Calculations on a (110)-oriented MnS surface (Fm-3m, no. 225) (10.1 Å thick) with DFT-PBEsol yield an electronic DOS in a window of about ±0.2 eV centered on the Fermi energy of 0.774 states/eV per atom, an electron spin polarization in an energy window around E_F of -19.95 % and a maximum site-projected spin moment of 3.684 μB.

With PET-OMAD-S (machine-learned potential), we obtain for CaAl2PbSi (P3m1) a mean atomic volume of 23.6 Å^3/atom.

Calculations on the V_Bi[0] defect in LuBi2O4Cl (P4/mmm, no. 123) (32 atoms/cell) with DFT-PBE yield a calculated widest gap in the density of states around E_F of 1.908 eV and a calculated HOMO-LUMO energy gap ΔE_HL of 0.000 eV.

Calculations on Sr4Al3GaSi4H4 (P3m1) with PET-OMat-S (machine-learned potential) yield an elastic constant C44 of 43.36 GPa, a maximum zone-centre vibrational frequency of the computational cell of 1239 cm^-1, a SrAlSiH–SrGaSiH mixing energy (P3m1 endmembers as reference) of 1.072 meV atom⁻¹, a ν_H of 0.177, a longitudinal acoustic velocity (polycrystalline average) of 5.640 km/s and a speed of sound (shear waves, polycrystal) of 3.533 km/s.

Calculations on ordered Ba0.5Ca0.5Si2 (P2/m, no. 10) with DFT-PBE yield an electronic DOS in a window of about ±0.4 eV centered on the Fermi energy of 0.229 states/eV per atom.

With HSE06@PBE, we obtain for Cd2ZnSeTe2 (P3m1, no. 156) a calculated min. direct gap of 1.144 eV.

With DFT (r2SCAN), we obtain for a (10-10)-oriented NaHg2 surface (P6/mmm, no. 191) (17.9 Å thick) an electronic DOS in a window of about ±0.2 eV centered on the Fermi energy of 0.373 states/eV per atom.

With hybrid DFT (HSE06), we obtain for the (110) surface of chalcopyrite LiInTe2 (I-42d) (4.6 Å film) an ionisation energy of 6.09 eV.

Calculations on AlBAs2 (P-4m2, no. 115) with r2SCAN+rVV10 (remark: doubtful: it includes the strain energy of another functional's geometry) yield a BAs–AlAs mixing energy (F-43m endmembers as reference) of 232.8 meV atom⁻¹.

With DFT-PBE, we obtain for GaTe (R3m) (remark: doubtful: the gap is so narrow that the bands may be crossed or inverted) a calculated min. direct gap of 0.453 eV. In the lab, GaTe (P63/mmc) shows a smallest direct gap of 1.45 eV (film, optical transmission).

Calculations on the Ga_i[0] defect in ordered Ga0.2Al0.8Sb (Cm, no. 8) (30-atom cell, μ_i = μ_i(pure element)) with DFT-PBE (remark: doubtful) yield a defect formation energy of 1.43 eV.

With DFT-PBE, we obtain for a (10-10)-oriented B6N3AsP2 surface (P31m, no. 157) (8.7 Å thick) (remark: doubtful: it includes the strain energy of another functional's geometry) a surface energy γ of -0.39 J m-2.

With DFT-PBE, we obtain for ordered Zr0.6Ti0.4N (C2/m, no. 12) an electronic DOS in a window of about ±0.2 eV centered on the Fermi energy of 0.411 states/eV per atom.

Calculations on a (11-20)-oriented TiTaCN surface (R3m, no. 160) (7.7 Å thick) with PET-OMAD-S (machine-learned potential) yield a surface energy γ of 3.27 J m-2.

With DFT-PBEsol, we obtain for Zn4Te2SSe (Amm2) a harmonic average of the effective mass of holes over crystal directions of 0.203 mₑ, a shear modulus (VRH average) of 26.89 GPa, a Young's modulus (Voigt–Reuss–Hill average) of 70.06 GPa, a maximum zone-centre vibrational frequency of the computational cell of 268.4 cm^-1, a Zn4S3Se–Zn4Te3Se mixing energy (Amm2 endmembers as reference) of 30.07 meV atom⁻¹ and a ν_H of 0.303.

With DFT-PBEsol, we obtain for the V_Pt[0] defect in Fe2PtPd (I4/mmm, no. 139) (32-atom cell, μ_i = μ_i(pure element)) a defect formation energy of 2.71 eV.

With DFT-PBE, we obtain for a 2D sheet of Ga6Te5S an avg. NN distance r_NN of 2.546 Å, a distance between the outermost atomic planes of 5.133 Å, a unit cell dimension a of 7.006 Å, an avg. distance from S to its 3 NNs of 2.411 Å and an avg. distance from Te to its 3 NNs of 2.696 Å.

Calculations on a 2D sheet of WTiSe4 with DFT-PBEsol yield an avg. NN distance r_NN of 2.526 Å, a distance between the outermost atomic planes of 3.346 Å, a b lattice parameter of 5.845 Å and an avg. distance from Se to its 3 NNs of 2.540 Å.

With PET-OMat-S (machine-learned potential), we obtain for a neutral In vacancy in CdInGaO4 (Imma) (28-atom cell, from the pure elements) a defect formation energy of 8.03 eV.

With B3LYP, we obtain for the Ta_Zr defect in tetragonal ZrO2 (Ta doping level: 12.5%) a calculated widest gap in the density of states around E_F of 4.206 eV, a calculated HOMO-LUMO energy gap ΔE_HL of 1.240 eV, a net spin magnetic moment per cell of 0.988 μB and a maximum site-projected spin moment of 0.715 μB. Experimentally, undoped ZrO2 (tetragonal, P42/nmc) has a band gap of 5.8 eV.

Calculations on the Bi_Sn defect in Cu2ZnSnS4 (I-42m, no. 121) (on 1 of 4 sublattice sites) with PET-OMAD-S (machine-learned potential) yield a ΔE_sub of 1.07 eV.

Calculations on the In_Si defect (next to 1 Hf, 2 Si, 4 Ti and 2 Zr) in ordered Hf0.25Zr0.25Ti0.5Si (P-1, no. 2) (on 1 of 16 sublattice sites) with DFT-PBEsol yield an electronic DOS in a window of about ±0.4 eV centered on the Fermi energy of 0.385 states/eV per atom.

Calculations on the Cl_Te defect in ThGeTe (I4/mmm, no. 139) (on 1 of 10 sublattice sites) with optB86b-vdW (remark: doubtful: it includes the strain energy of another functional's geometry) yield a ΔE_sub of -0.87 eV.

Calculations on TaWSi4 (Cmmm, no. 65) with RPBE yield an electronic DOS in a window of about ±0.4 eV centered on the Fermi energy of 0.250 states/eV per atom.

With DFT-PBEsol, we obtain for FePd5 (Cm) a mean atomic volume of 14.2 Å^3/atom.

With PBE+D3(BJ), we obtain for a 2D sheet of ordered W0.5Mo0.5S1.5Te0.5 (Pmn21, no. 31) (1L nanosheet) a calculated min. direct gap of 1.694 eV.

With DFT-PBE, we obtain for a (11-20)-oriented SrCeO3 surface (P3m1, no. 156) (9.6 Å thick) a conduction band minimum below the vacuum level of 2.42 eV.

Calculations on a 2D sheet of ordered Ba0.75Ca0.25BiS2F with DFT-PBE (remark: doubtful) yield an ionisation energy of 5.02 eV.

With DFT (r2SCAN), we obtain for a (001)-oriented NaHS surface (P21/m, no. 11) (11.6 Å thick) a conduction band minimum below the vacuum level of 1.50 eV.

With PBE+D3(BJ)-ATM, we obtain for a (110)-oriented B1 KCl surface (15.8 Å thick) an ionisation energy of 5.79 eV. Measurements on KCl (Fm-3m) find an ionisation energy of 8.6 eV (slow-electron absorption).

Calculations on the N_O defect (next to 1 Al and 2 Ga) in GaAlO3 (Cc, no. 9) (on 1 of 24 sublattice sites) with DFT-PBEsol yield a calculated widest gap in the density of states around E_F of 2.364 eV and a calculated HOMO-LUMO energy gap ΔE_HL of 0.918 eV. In the lab, GaAlO3 (alloy, R-3c) shows a band gap of 6.45 eV (film, XPS energy-loss onset).

Calculations on the V_Ni[0] defect (site 2 of 2) in D0a NbNi3 (32 atoms/cell) with DFT (r2SCAN) yield an electronic DOS in a window of about ±0.4 eV centered on the Fermi energy of 0.645 states/eV per atom.